cubic Cs$_2$TaNbO$_6$ (cesium tantalum niobium oxide) (Fm$\bar{3}$m)
functional: PBEsol
Poisson's ratio (Voigt–Reuss–Hill average): 0.232
longitudinal wave speed c$_L$ in a polycrystal: 6.750 km/s
transverse sound velocity v$_t$ of the polycrystalline aggregate: 3.990 km/s
θ$_D$^el: 549.1 K

cubic lead zirconate
functional: PBEsol
Poisson's ratio (Voigt–Reuss–Hill average): 0.291
longitudinal wave speed c$_L$ in a polycrystal: 5.873 km/s
transverse sound velocity v$_t$ of the polycrystalline aggregate: 3.188 km/s
θ$_D$^el: 437.3 K

SnZrO3 (Pm-3m)
functional: PBEsol
Poisson's ratio (Voigt–Reuss–Hill average): 0.303
longitudinal wave speed c$_L$ in a polycrystal: 6.703 km/s
transverse sound velocity v$_t$ of the polycrystalline aggregate: 3.561 km/s
θ$_D$^el: 490.5 K

zinc blende ZnS
functional: PBE
Poisson's ratio (Voigt–Reuss–Hill average): 0.296
longitudinal wave speed c$_L$ in a polycrystal: 5.346 km/s
transverse sound velocity v$_t$ of the polycrystalline aggregate: 2.880 km/s
θ$_D$^el: 351.7 K
expt.: Poisson's ratio = 0.318 (zincblende, polycrystal, CVD multispectral grade), longitudinal speed of sound = 5.4 km/s (from the elastic moduli and density), transverse speed of sound = 2.78 km/s (from the shear modulus and density), Debye temperature = 339 K (calorimetric, low-temperature heat capacity)

cubic cuprous oxide (Pn$\bar{3}$m)
functional: LDA
Poisson's ratio (Voigt–Reuss–Hill average): 0.488
longitudinal wave speed c$_L$ in a polycrystal: 4.860 km/s
transverse sound velocity v$_t$ of the polycrystalline aggregate: 0.736 km/s
θ$_D$^el: 109.2 K
m$_h$* (harmonic average over directions): 0.347 m_e
expt.: Poisson's ratio = 0.455 (Cu2O type, Hill average from single-crystal elastic constants, ultrasonic pulse), longitudinal speed of sound = 4.5 km/s (single crystal), Debye temperature = 187.8 K (cubic, single crystal, 293 K, from elastic constants, from Hill average of single-crystal elastic constants, ultrasonic pulse), hole mass = 0.58 m_e (cyclotron resonance)

cubic Zr$_3$TiN$_4$ (zirconium titanium nitride) (Pm$\bar{3}$m)
functional: PBEsol
Poisson's ratio (Voigt–Reuss–Hill average): 0.249
longitudinal wave speed c$_L$ in a polycrystal: 8.414 km/s
transverse sound velocity v$_t$ of the polycrystalline aggregate: 4.864 km/s
θ$_D$^el: 716.4 K

Ti3InN4 (Pm-3m)
functional: PBE
Poisson's ratio (Voigt–Reuss–Hill average): 0.255
longitudinal wave speed c$_L$ in a polycrystal: 8.254 km/s
transverse sound velocity v$_t$ of the polycrystalline aggregate: 4.733 km/s
θ$_D$^el: 714.5 K

B1 lead selenide
functional: optB88-vdW
Poisson's ratio (Voigt–Reuss–Hill average): 0.268
longitudinal wave speed c$_L$ in a polycrystal: 3.405 km/s
transverse sound velocity v$_t$ of the polycrystalline aggregate: 1.917 km/s
θ$_D$^el: 203.7 K
expt.: Poisson's ratio = 0.291 (isotropic average of measured elastic constants), longitudinal speed of sound = 3220 m/s (NaCl type), transverse speed of sound = 1760 m/s (NaCl type), Debye temperature = 156 K (0 K)

cubic PbTiO3 (Pm-3m)
functional: r2SCAN
Poisson's ratio (Voigt–Reuss–Hill average): 0.271
longitudinal wave speed c$_L$ in a polycrystal: 6.398 km/s
transverse sound velocity v$_t$ of the polycrystalline aggregate: 3.587 km/s
θ$_D$^el: 517.4 K
expt.: PbTiO3 (perovskite, P4mm): Poisson's ratio = 0.2 (ceramic, approximate); PbTiO3 (P4mm): Debye temperature = 337 K (polycrystal, calorimetric, specific heat)

cubic ZrVF$_6$ (zirconium vanadium fluoride) (Fm$\bar{3}$m)
functional: r2SCAN
Poisson's ratio (Voigt–Reuss–Hill average): 0.321

altaite (lead telluride)
functional: PBEsol
remark: doubtful
Poisson's ratio (Voigt–Reuss–Hill average): 0.246
expt.: Poisson's ratio = 0.26

AuCu3-type ScIn$_3$
functional: PBEsol
Poisson's ratio (Voigt–Reuss–Hill average): 0.318
longitudinal wave speed c$_L$ in a polycrystal: 3.728 km/s
transverse sound velocity v$_t$ of the polycrystalline aggregate: 1.925 km/s
θ$_D$^el: 228.6 K

cubic SnSi$_7$ (tin silicide) (P$\bar{4}$3m)
functional: r2SCAN
Poisson's ratio (Voigt–Reuss–Hill average): 0.219
Vickers hardness predicted by an empirical model: 9.087 GPa
longitudinal wave speed c$_L$ in a polycrystal: 7.448 km/s
transverse sound velocity v$_t$ of the polycrystalline aggregate: 4.466 km/s
θ$_D$^el: 527.5 K

half-Heusler LiZnAs (F-43m)
functional: LDA
Poisson's ratio (Voigt–Reuss–Hill average): 0.211
longitudinal wave speed c$_L$ in a polycrystal: 5.096 km/s
transverse sound velocity v$_t$ of the polycrystalline aggregate: 3.085 km/s
θ$_D$^el: 400.0 K

B3 beryllium selenide
functional: r2SCAN
Poisson's ratio (Voigt–Reuss–Hill average): 0.215
longitudinal wave speed c$_L$ in a polycrystal: 6.056 km/s
transverse sound velocity v$_t$ of the polycrystalline aggregate: 3.648 km/s
θ$_D$^el: 464.9 K

cubic barium sulfide (Fm$\bar{3}$m), in the PbS lattice
functional: PBEsol
Poisson's ratio (Voigt–Reuss–Hill average): 0.361

cubic intermetallic Ni$_4$Al$_3$Sn (Im$\bar{3}$m)
functional: r2SCAN
Poisson's ratio (Voigt–Reuss–Hill average): 0.317
longitudinal wave speed c$_L$ in a polycrystal: 6.114 km/s
transverse sound velocity v$_t$ of the polycrystalline aggregate: 3.163 km/s
θ$_D$^el: 452.1 K

cubic Ba$_2$ZrNbO$_6$ (barium zirconium niobium oxide) (Fm$\bar{3}$m)
functional: PBEsol
Poisson's ratio (Voigt–Reuss–Hill average): 0.265
longitudinal wave speed c$_L$ in a polycrystal: 6.817 km/s
transverse sound velocity v$_t$ of the polycrystalline aggregate: 3.854 km/s
θ$_D$^el: 525.2 K

cubic lanthanum hexaboride (Pm$\bar{3}$m), in the CaB$_6$ lattice
functional: PBE
Poisson's ratio (Voigt–Reuss–Hill average): 0.203
longitudinal wave speed c$_L$ in a polycrystal: 8.621 km/s
transverse sound velocity v$_t$ of the polycrystalline aggregate: 5.261 km/s
θ$_D$^el: 797.7 K
expt.: unstrained LaB6 (Pm-3m): Poisson's ratio = 0.2, Debye temperature = 468 K (from resistivity below 300 K, all phonon modes considered)

cubic rubidium hexachloroplumbate (Fm$\bar{3}$m)
functional: r2SCAN
Poisson's ratio (Voigt–Reuss–Hill average): 0.285
longitudinal wave speed c$_L$ in a polycrystal: 2.581 km/s
transverse sound velocity v$_t$ of the polycrystalline aggregate: 1.416 km/s
θ$_D$^el: 151.1 K

cubic MgPbAl$_4$O$_8$ (magnesium lead aluminum oxide) (F$\bar{4}$3m)
functional: r2SCAN
Poisson's ratio (Voigt–Reuss–Hill average): 0.383
longitudinal wave speed c$_L$ in a polycrystal: 6.888 km/s
transverse sound velocity v$_t$ of the polycrystalline aggregate: 3.002 km/s
θ$_D$^el: 458.2 K

cubic magnesium sulfide (F$\bar{4}$3m)
functional: PBE
Poisson's ratio (Voigt–Reuss–Hill average): 0.347
longitudinal wave speed c$_L$ in a polycrystal: 6.283 km/s
transverse sound velocity v$_t$ of the polycrystalline aggregate: 3.039 km/s
θ$_D$^el: 357.1 K

Mg3GaAs (Pm-3m)
functional: PBEsol
Poisson's ratio (Voigt–Reuss–Hill average): 0.328
longitudinal wave speed c$_L$ in a polycrystal: 4.473 km/s
transverse sound velocity v$_t$ of the polycrystalline aggregate: 2.261 km/s
θ$_D$^el: 259.6 K

tetragonal SnSiGe$_2$ (P$\bar{4}$m2)
functional: optB88-vdW
Poisson's ratio (Voigt–Reuss–Hill average): 0.227
Vickers hardness predicted by an empirical model: 5.637 GPa
longitudinal wave speed c$_L$ in a polycrystal: 4.785 km/s
transverse sound velocity v$_t$ of the polycrystalline aggregate: 2.845 km/s
θ$_D$^el: 315.4 K